When cubic Cd₃SbBr₃ in Pm3̄m is calculated with LDA, the heat of formation is -0.63 eV atom⁻¹.

When palladium-site tin in trigonal HfPd₂Te₆ in P3̄m1 (substituted fraction x = 1/8) is calculated with TM, the density of states N(E) averaged over approximately E_F ± 0.4 eV is 0.436 states/eV per atom.

When monoclinic CaBiTeSeBr in C2/m is calculated with PET-OMat-S+D3(BJ) (machine-learned potential), the volume per atom is 32.4 Å3/atom.

We ran PET-OMAD-S (machine-learned potential) on neutral bismuth on the tin site (site 1 of 2) in monoclinic LiSn₂BiSe₄ in P2/m (32-atom cell, chemical potentials of the pure elements) and found that its energy of formation is 0.46 eV.

When rhombohedral NaF₃ in R3̄m is calculated with TPSS (remark: doubtful), the hole effective mass m_h* harmonically averaged over directions is 5.298 m_0.

We ran HSE06 on a rhombohedral PbSnO₃(112̄0) slab in R3̄c (8.7 Å thick film) and found that its calculated bandgap is 2.63 eV. When bulk PbSnO3 (Fd-3m) is measured, the band gap is 2.8 eV (powder, UV-vis diffuse reflectance).

When an orthorhombic TaPt(100) slab in Pmma (16.1 Å thick film) is calculated with PBEsol, the specific surface energy is 2.48 J/m2.

We ran HSEsol on a hexagonal Fe₃Si(0001) slab in P6₃/mmc (8.1 Å thick film) and found that its density of states N(E) averaged over approximately E_F ± 0.2 eV is 0.359 states/eV per atom, its spin polarisation near the Fermi level is -47.72 % and its maximum spin magnetic moment on a single atom is 2.971 Bohr magnetons.